Simulation summary

orthorhombic Ga1 H2 Rb1 [Cmcm] by G0W0 from r2SCAN => least direct gap by G0W0 from r2SCAN 2.10 eV, excess of the least direct gap over the band gap by G0W0 from r2SCAN 0.03 eV
cubic Ge1 H2 Si1 [P2₁3], start: r²SCAN by G0W0 from r2SCAN => least direct gap by G0W0 from r2SCAN 4.21 eV, excess of the least direct gap over the band gap by G0W0 from r2SCAN 0.06 eV
orthorhombic Ag1 K2 S4 V1 [Fddd], start: r²SCAN by G0W0 from r2SCAN => least direct gap by G0W0 from r2SCAN 2.79 eV, excess of the least direct gap over the band gap by G0W0 from r2SCAN 0.05 eV
anhydrite (CaSO₄) [Cmcm] by G0W0 from r2SCAN => least direct gap by G0W0 from r2SCAN 10.24 eV, excess of the least direct gap over the band gap by G0W0 from r2SCAN 0.52 eV
ZnSi2S5 [C222] by G0W0 from r2SCAN => least direct gap by G0W0 from r2SCAN 4.85 eV, excess of the least direct gap over the band gap by G0W0 from r2SCAN 0.36 eV
tetragonal K1 Li1 S1 [P4/nmm] by G0W0 from r2SCAN => least direct gap by G0W0 from r2SCAN 5.20 eV, excess of the least direct gap over the band gap by G0W0 from r2SCAN 0.03 eV
ZnB2O4 [I-4] by G0W0 from r2SCAN => least direct gap by G0W0 from r2SCAN 8.60 eV, excess of the least direct gap over the band gap by G0W0 from r2SCAN 0.41 eV
CsGaSe₂-mC16 [C2/c], start: r²SCAN by G0W0 from r2SCAN => least direct gap by G0W0 from r2SCAN 4.39 eV, excess of the least direct gap over the band gap by G0W0 from r2SCAN 0.03 eV
rhombohedral O6 Pb1 Ra2 Te1 [R3̄], start: r²SCAN by G0W0 from r2SCAN => least direct gap by G0W0 from r2SCAN 4.53 eV, excess of the least direct gap over the band gap by G0W0 from r2SCAN 1.18 eV
4H-SnS₂ by G0W0 from r2SCAN => least direct gap by G0W0 from r2SCAN 2.63 eV, excess of the least direct gap over the band gap by G0W0 from r2SCAN 0.24 eV; vs observed: SnS2 (P-3m1): smallest direct gap = 2.88 eV (optical measurement)
BaSrO2 [P4/mmm] by G0W0 from r2SCAN => least direct gap by G0W0 from r2SCAN 4.03 eV, excess of the least direct gap over the band gap by G0W0 from r2SCAN 0.02 eV
NaLaS2 [R-3m] by G0W0 from r2SCAN => least direct gap by G0W0 from r2SCAN 4.42 eV, excess of the least direct gap over the band gap by G0W0 from r2SCAN 0.50 eV
rhombohedral YOCl by G0W0 from r2SCAN => least direct gap by G0W0 from r2SCAN 7.07 eV, excess of the least direct gap over the band gap by G0W0 from r2SCAN 0.33 eV
rhombohedral Ca1 Cl3 K1 [R3c] by G0W0 from r2SCAN => least direct gap by G0W0 from r2SCAN 8.64 eV, excess of the least direct gap over the band gap by G0W0 from r2SCAN 0.00 eV
orthorhombic Lu3 O7 Ta1 [C222₁] by G0W0 from r2SCAN => least direct gap by G0W0 from r2SCAN 5.75 eV, excess of the least direct gap over the band gap by G0W0 from r2SCAN 0.13 eV
orthorhombic O4 S1 Sr1 [Cmcm], start: r²SCAN by G0W0 from r2SCAN => least direct gap by G0W0 from r2SCAN 9.73 eV, excess of the least direct gap over the band gap by G0W0 from r2SCAN 0.38 eV